Calculated properties

According to PET-OMat-S (machine-learned potential), Lu<sub>2</sub>PdAg (P4/mmm, #123) has an elastic constant C44 of 37.35 GPa, a Poisson's ratio (Hill average) of 0.321, a longitudinal speed of sound in a polycrystal of 3.378 km/s, a transverse speed of sound in a polycrystal of 1.734 km/s and an elastic Debye temperature of 208.0 K.

At the r2SCAN level, KBrCl<sub>2</sub> (R-3m, #166) shows an elastic constant C13 of 7.89 GPa, an elastic constant C33 of 33.45 GPa, an elastic constant C44 of 7.18 GPa, a Poisson's ratio (Hill average) of 0.380, a longitudinal speed of sound in a polycrystal of 2.688 km/s and a transverse speed of sound in a polycrystal of 1.182 km/s.

At the BEEF-vdW level, MgSnS2 (P3m1) shows an elastic constant C13 of 26.86 GPa, an elastic constant C33 of 62.81 GPa, an elastic constant C44 of 16.46 GPa, a Poisson's ratio (Hill average) of 0.310, a longitudinal speed of sound in a polycrystal of 4.461 km/s and a transverse speed of sound in a polycrystal of 2.340 km/s.

According to TPSSh, Pb<sub>2</sub>HgSnSe<sub>4</sub> (R-3m, #166) has a calculated smallest direct gap of 0.532 eV.

At the v2-sregTM level, Zn<sub>2</sub>CdAl<sub>2</sub>Se<sub>6</sub> (P1, #1) shows a hole mass (harmonic mean over directions) of 1.052 m_e.

At the PBEsol+DMFT level, W<sub>3</sub>NbSi<sub>2</sub>C<sub>6</sub> (P3m1, #156) shows a calculated band gap of 0.00 eV.

According to r2SCAN, Tl<sub>3</sub>PO<sub>4</sub> (P6<sub>3</sub>, #173) has a volume of 20.0 Å³ per atom.

According to PBEsol, NbTi2Mo5 (I4/mmm) (on the lattice of NbW2Mo5) has a density of states within about 0.2 eV of the Fermi level of 1.030 states/eV per atom.

According to PBEsol, CaCu<sub>2</sub>SiSe<sub>4</sub> (I-42m, #121) has a volume of 22.6 Å³ per atom.

According to PBEsol, Tb<sub>2</sub>Mn<sub>3</sub>CoSi<sub>4</sub> (C222, #21) has a calculated band gap of 0.00 eV.

According to HSE06, HfMoSn<sub>2</sub>S<sub>8</sub> (C2/m, #12) (under an applied pressure of 1 GPa) has a volume of 22.6 Å³ per atom.

At the MACE-MPA-0 (machine-learned potential) level, CuPtNiAl<sub>3</sub> (P4mm, #99) shows a lowest optical phonon at the zone centre (negative if imaginary) of 74.17 cm⁻¹.

At the r²SCAN+rVV10 level, RuPt3 (Pmmm) shows a density of states within about 0.2 eV of the Fermi level of 1.242 states/eV per atom and a mean Fermi velocity of 3.566 10⁵ m/s.

At the OFR2 level, In2SbTe (P4/mmm) shows a formation energy of -0.23 eV per atom.

According to HSE06, SbAlNP (P222<sub>1</sub>, #17) (constrained to the GaAlNP lattice) has a density of states within about 0.2 eV of the Fermi level of 0.109 states/eV per atom.

According to r2SCAN, Nb2WB6 (R-3m) has a lowest optical phonon at the zone centre (negative if imaginary) of 99.46 cm⁻¹.

According to PBEsol, La4Se3SF4 (Fmm2) has a longitudinal speed of sound in a polycrystal of 4.895 km/s, a transverse speed of sound in a polycrystal of 2.651 km/s and an elastic Debye temperature of 322.8 K.

According to PBE0, GaN has a calculated band gap of 3.92 eV. In the lab, GaN (P63mc) shows a band gap of 3.5 eV (hexagonal, 0 K).

At the TPSSh level, Sr<sub>2</sub>AgAs (R-3m, #166) (constrained to the Sr<sub>2</sub>AgP lattice) shows a calculated smallest direct gap of 0.848 eV.

At the PBEsol level, Hg<sub>2</sub>CdZnO<sub>4</sub> (I-42m, #121) (remark: without LO-TO splitting) shows a highest zone-center phonon frequency of 485 cm⁻¹.

According to WC, TaPd2Ni (P4/mmm) (-3.6% biaxial strain in the (001) plane, other dimensions held) has a calculated band gap of 0.00 eV.

According to r2SCAN, Mg<sub>2</sub>Hg<sub>2</sub>Se<sub>3</sub>Te (R3m, #160) has a hole mass (harmonic mean over directions) of 0.174 m_e.

According to LDA, MgInGaHfO<sub>6</sub> (R3, #146) (remark: doubtful: it includes the strain energy of another functional's geometry) has an energy of mixing from MgGa2HfO6 and MgIn2HfO6 in the R3 structure of 8.277 meV/atom.

At the PBEsol level, CsLiSO<sub>4</sub> (F-43m, #216) shows a volume of 17.0 Å³ per atom. In experiments on CsLiSO4 (Pnma), the volume is 16.19 Å³/atom (diffraction).